Simulation summary

ScRb2SbS4 (P2/m, #10) by SevenNet-0 (machine-learned potential) -> bulk modulus 40 GPa
Co6TiGe6 (P6/mmm, #191) by r²SCAN+rVV10 (remark: doubtful: it includes the strain energy of another functional's geometry) -> formation energy -0.2 eV per atom
AuAg2I3Br2 (P-1, #2), on the lattice of K2AuI3Br2 by r2SCAN -> mean distance to the nearest neighbour 2.649 Å, mean distance from the Ag site to its 8 nearest neighbours 3.240 Å
orthorhombic TaNaO3 (Pnma, #62) by MACE-MPA-0+D3(BJ) (machine-learned potential) -> volume 12 Å³ per atom [lab value: volume 12.54 Å³/atom (diffraction)]
MnPd7 (Cmmm) by WC -> net magnetic moment 0.6 μB per atom
NiCo2HfSi5 (P3m1, #156), +0.8% uniaxial strain along [0001] by r2SCAN -> mean transverse strain -0.255 %
Pd2Ni7 (P-62m, #189) by EAM (force field) (remark: without LO-TO splitting) -> highest zone-center phonon frequency 276 cm⁻¹
Cu2MgSiSe4 (Pmn21, #31), +0.5% uniaxial strain along [010] by HSE06 -> volume 22 Å³ per atom [lab value: unstrained Cu2MgSiSe4 (Pmn21): volume 21.98 Å³/atom (293 K, diffraction)]